Calculated properties

crystal, symmetry, system, measured, method, result
CuAuS₂F₂, P2/m, 1/1 superlattice, -, LDA, volume per atom 15.5 Å³/atom
Ca₂Ir₃Pb, R-3m, -, -, BEEF-vdW, D(E) averaged from about 0.4 eV below to about 0.4 eV above EF 0.865 states/eV per atom
SrSe2Te, P-421m, -, -, HSE06, density 5.592 g/cc; nearest-neighbor distance averaged over all atoms 2.768 angstrom; length of lattice vector a 7.395 angstrom; c-axis lattice parameter 4.052 angstrom; mean nearest-neighbour (NN) distance of strontium for a coordination number of 14 3.560 angstrom
Cu₂SnBi, P-6m2, -, -, PET-MAD-S 1.6 (machine-learned potential), elastic modulus C44 35.81 GPa; maximum phonon frequency at Γ (simulation cell) 207.3 1/cm; Poisson's ratio from the Hill-averaged bulk and shear moduli 0.323; polycrystalline longitudinal sound velocity 3.625 km s⁻¹; polycrystalline transverse sound velocity 1.855 km s⁻¹; Debye temperature from elastic constants 227.9 K
tetragonal yttrium niobate, -, -, YNbO4 (C2/c): volume = 12.36 Å³/atom (diffraction), PBEsol, volume per atom 12.1 Å³/atom
SrNiCuAu, Pc, 2/2 superlattice, -, PET-OMat-S (machine-learned potential), ΔHf -0.23 eV/atom
Ti₂Cr, I4/mmm, -, -, r²SCAN+SOC, D(E) averaged from about 0.4 eV below to about 0.4 eV above EF 1.522 states/eV per atom
Hf₂Nb₂C₂SeS, P-6m2, 1/1 superlattice, -, r2SCAN, ΔHf -1.18 eV/atom
KInS₂, C2, -, -, r2SCAN, calculated bandgap 2.86 eV
Nb₃Si, Pmmn, -, -, AM05, reflectance R at λ = 589 nm 60.46 %; 589 nm refractive index 3.561; extinction coefficient k at 589 nm 3.902; 193 nm refractive index 1.499; extinction coefficient k at 193 nm 2.634
Hf₃Zr₃CN, P3, 1/1 superlattice, -, r2SCAN, density 9.526 g/cc; nearest-neighbor distance averaged over all atoms 2.254 angstrom; length of lattice vector a 5.650 angstrom; c-axis lattice parameter 5.266 angstrom; mean nearest-neighbour (NN) distance of hafnium for a coordination number of 2 2.241 angstrom; mean nearest-neighbour (NN) distance of zirconium for a coordination number of 2 2.292 angstrom
YNiPtB2C, Cmmm, 2 + 2 superlattice, -, r2SCAN, D(E) averaged from about 0.4 eV below to about 0.4 eV above EF 0.364 states/eV per atom